Simulation summary

[DFT-PBE] CdHgSeTe (P3m1, no. 156), uniaxial strain ε = -1.5% along [0001]: volume = 33 Å³/atom
[DFT-r2SCAN] MoNbN2 (P3m1, no. 156), at a pressure of 10 GPa: lattice constant a = 3.046 Å, density = 7.465 g/cm³, mean distance to the nearest neighbour = 1.942 Å, mean distance from the Mo site to its 4 nearest neighbours = 2.011 Å
[DFT-r2SCAN] TaMo3S4Se4 (P3m1, no. 156), +2% biaxial strain parallel to (0001): density of states within about 0.4 eV of the Fermi level = 0.199 states/eV per atom
[PW91] Gd2AuAs4 (P-4m2, no. 115): density of states within about 0.2 eV of the Fermi level = 0.443 states/eV per atom, spin polarisation near the Fermi level = -7.60 %, largest spin moment on one atom = 7.027 μB
[LDA (VWN)] ReTe2 (P-3m1, no. 164) (remark: doubtful: it includes the strain energy of another functional's geometry): energy relative to the trigonal prismatic (2H) structure = 121.0 meV/atom
[DFT-PBEsol] Ba2TiSnO6 (P4/mmm, no. 123), under biaxial strain of +3% in the (001) plane, other dimensions fixed (remark: doubtful): hole mass (harmonic mean over directions) = 1.099 m_e, energy relative to the unstrained cell = 25.49 meV/atom
[RPBE] fcc Au: density of states within about 0.2 eV of the Fermi level = 0.295 states/eV per atom, mean Fermi velocity = 13.27 10⁵ m/s, shear modulus (Hill average) = 16.23 GPa, Young's modulus (Hill average) = 46.61 GPa, elastic constant C11 = 134.6 GPa, elastic constant C12 = 114.9 GPa [measured: shear modulus = 28.5 GPa (polycrystal, hard-drawn), Young's modulus = 78 GPa (isotropic), C11 = 192.3 GPa (fcc, 298 K), C12 = 159 GPa (fcc)]
[revPBE] Ga2TeSe, 2D form (remark: without LO-TO splitting): highest zone-center phonon = 273 cm-1
[DFT-PBEsol] TaNbMo2As4 (Pm, no. 6), -1.2% biaxial strain parallel to (001): density of states within about 0.2 eV of the Fermi level = 0.572 states/eV per atom
[PET-OMat-S (machine-learned potential)] Fe5Ni (Cmmm, no. 65), +0.75% biaxial strain parallel to (001): volume = 12 Å³/atom
[DFT-PBE] NbSnS4 (P2/m, no. 10): density of states within about 0.4 eV of the Fermi level = 0.351 states/eV per atom
[PBE+U] Lu2CoMnO6 (P21/c): magnetic moment = 0.6 μB/atom [measured: saturation moment per atom = 0.6 μB (monoclinic double perovskite, ceramic, in a saturating field, 0.5 K, pulsed-field extraction magnetometry)]
[PBE+U] CdZnS2 (P3m1, no. 156): electron effective mass = 0.16 m_e
[PBE+D3(BJ)] SbSI (P21/m, no. 11), uniaxial strain ε = -1% along [100]: longest distance from I to its first shell of neighbours = 3.370 Å, mean transverse strain = 0.252 %
[DFT-r2SCAN] KInBr2 (P-3m1, no. 164): formation energy = -1.4 eV/atom
[DFT-PBE] TiSnF8, 2D form, biaxial in-plane strain ε = +1%: calculated band gap = 4.0 eV
[DFT-PBE] Cs4HgNi3F12 (R-3m, no. 166): largest spin moment on one atom = 1.706 μB
[PET-OMAD-S+D3(BJ) (machine-learned potential)] YSc2AlN4 (Cccm, no. 66): shear modulus (Hill average) = 143.8 GPa, Young's modulus (Hill average) = 350.3 GPa, highest zone-centre vibration of the computed cell = 713.1 cm⁻¹, energy relative to the I4/mmm order = 21.78 meV/atom
[DFT-PBEsol] CrNi2B3 (Amm2, no. 38): calculated band gap = 0.0 eV
[rVV10] AlB3N4 (Imm2, no. 44), at a pressure of 3 GPa: calculated smallest direct gap = 2.707 eV
[r2SCAN+rVV10] Cd4HgS5 (Imm2, no. 44), under biaxial strain of +3% in the (001) plane, other dimensions fixed: calculated smallest direct gap = 0.948 eV
[PBE+D3(BJ)] W3MoS4Te4 (Pm), +1% uniaxial strain along [010]: density of states within about 0.4 eV of the Fermi level = 0.325 states/eV per atom, energy relative to the unstrained cell = 0.959 meV/atom, uniaxial stress, positive in tension = 1.454 GPa
[DFT-PBEsol] LiRh2As (Fm-3m), at 12 GPa: density of states within about 0.2 eV of the Fermi level = 0.490 states/eV per atom, mean Fermi velocity = 3.186 10⁵ m/s
[MACE-MPA-0 (machine-learned potential)] HfNbN2 (P4/mmm, no. 123): elastic constant C44 = 54.56 GPa, Poisson's ratio (Hill average) = 0.356, longitudinal speed of sound in a polycrystal = 6.184 km/s, transverse speed of sound in a polycrystal = 2.928 km/s, elastic Debye temperature = 436.4 K